{"compound": "Ti2Pb3C3Sn2", "space_group": "R3m", "method": "DFT-LDA", "remark": "doubtful", "maximum local spin moment [Bohr magnetons]": 0.834}
{"compound": "Fe3CoNi8", "space_group": "P2/m", "method": "EAM (force field)", "mean atomic volume [Å³ per atom]": 11.1}
{"compound": "In2PAs", "space_group": "R3m", "system": "(0001) biaxial strain, ε = +1.2%", "method": "PET-OMAD-S (machine-learned potential)", "mean atomic volume [Å³ per atom]": 27.3}
{"compound": "CsCl-type RuSi", "system": "uniaxial strain ∥ [001]: -4.5%", "method": "RPBE", "minimum optical phonon frequency ω_min at the Γ point (imaginary modes negative) [cm^-1]": 237.3}
{"compound": "Bi2O3", "space_group": "P-421c", "measured": "a = 7.73, c = 5.659 Å (diffraction)", "method": "r2SCAN meta-GGA", "average nearest-neighbor distance ⟨dNN⟩ [Å]": 2.120, "lattice parameter a [Å]": 7.851, "c-axis length [Å]": 5.626, "shortest Bi–X distance (X any atom) [Å]": 2.114}
{"compound": "LiCuCoO2", "space_group": "Pnma", "method": "PBE+U", "formation energy per atom [eV atom⁻¹]": -1.35}
{"compound": "CsYMn2O6", "space_group": "P-6m2", "method": "SevenNet-l3i5 (machine-learned potential)", "minimum optical phonon frequency ω_min at the Γ point (imaginary modes negative) [cm^-1]": -289.5}
{"compound": "K2Ag2SeTe", "space_group": "P4mm", "method": "PET-OMat-S (machine-learned potential)", "minimum optical phonon frequency ω_min at the Γ point (imaginary modes negative) [cm^-1]": 23.42}
{"compound": "HfTaN2", "space_group": "P-6m2", "method": "DFT (PBE)", "formation energy per atom [eV atom⁻¹]": -1.58}
{"compound": "KGdIr2S6", "space_group": "P4/mmm", "system": "pressure: 1 GPa", "method": "DFT (PBE)", "relative volume change [%]": -1.072}
{"compound": "W3MoGeSi7", "space_group": "Cm", "method": "DFT-LDA", "remark": "doubtful: it includes the strain energy of another functional's geometry", "formation energy per atom [eV atom⁻¹]": -0.41}
{"compound": "BeSiCSe", "system": "atomically thin sheet, using the BeSiCTe cell parameters", "method": "RPBE+D3+SOC", "remark": "doubtful", "valence band maximum below the vacuum level [eV]": 5.23}